Ga2AlN3 (space group I-4m2), +0.8% axial strain in the [110] direction
functional: LC-ωPBE
calculated minimum direct band gap: 9.251 eV
experiment: Ga2AlN3 (alloy, P63mc): band gap 4.09 eV (film, photoluminescence peak)

MnSc2O (space group R3m)
functional: PBEsol
lowest optical phonon frequency at Γ (imaginary shown as negative): 123.1 cm^-1

copper trifluoride (space group C2/m), (001) biaxial strain, ε = -0.8%
functional: r²SCAN+D3(BJ)
average volume per atom: 11.9 Å³ per atom

trigonal barium silicide (space group P-3m1)
functional: r2SCAN
density of states N(E) averaged over approximately EF ± 0.2 eV: 0.279 states/eV per atom
average Fermi velocity: 5.681 10⁵ m/s
direction-averaged Drude plasma frequency: 3.393 eV
intraband plasma energy for polarisation parallel to the basal plane: 3.615 eV
c-axis unscreened plasma energy: 2.899 eV
direction-averaged resistivity scaling figure of merit (ρ0λ): 28.00 10⁻¹⁶ Ω m²

2H-molybdenum(IV) telluride (space group P63/mmc)
functional: DSH
calculated minimum direct band gap: 1.406 eV
experiment: smallest direct gap 1.03 eV (room-temperature photoluminescence)

ScNi (space group Pm-3m)
functional: PBEsol
average volume per atom: 15.2 Å³ per atom
experiment: volume 15.94 Å³/atom (diffraction)

Ca2AuP (space group R3m)
functional: HSE06
calculated bandgap: 0.76 eV

Y2AlSi2 (space group Immm), (001) biaxial strain, ε = +1%
functional: r2SCAN
lattice parameter a: 4.118 angstrom
b lattice parameter: 5.767 angstrom
lattice constant c: 8.701 angstrom
theoretical density: 4.194 g/cm^3
⟨dNN⟩: 2.702 angstrom
minimum first-shell distance around Si: 2.418 angstrom
experiment: Y2AlSi2 (Immm): a = 4.05, b = 5.748, c = 8.663 Å (single crystal, single-crystal X-ray diffraction, on the paper's own axes)

ScAl3N4 (space group Amm2)
functional: HSE06
largest normal-mode wavenumber at the simulation cell's Brillouin-zone center: 824.5 cm^-1

B2 cobalt monosilicide, shear strain of +4.5% between the [001] and [110] directions
functional: HSE06
remark: without LO-TO splitting
top zone-centre optical mode: 328 cm^-1
experiment: unstrained CoSi (P213): highest zone-centre phonon 420 cm⁻¹ (single crystal, infrared reflectivity)

AgSn2 (space group I4/mcm)
functional: HSE12
density of states N(E) averaged over approximately EF ± 0.2 eV: 0.380 states/eV per atom

Pt2Mo-type VNi2 (space group Immm), (010) biaxial strain, ε = +1.6%
functional: HSE06
average volume per atom: 11.1 Å³ per atom
experiment: unstrained VNi2 (Immm): volume 11.57 Å³/atom (diffraction)

ScInN2 (space group P4/nmm), (001) biaxial strain, ε = -1.5%
functional: r2SCAN
calculated bandgap: 0.81 eV

Au2ZnGa2 (space group P-3m1)
functional: r2SCAN
average volume per atom: 17.8 Å³ per atom

MgTiIrAl (space group F-43m)
functional: PBEsol
calculated bandgap: 0.89 eV

LaSc2O4I (space group P4/mmm)
functional: LDA
remark: doubtful: the cell isn't fully relaxed
average volume per atom: 16.2 Å³ per atom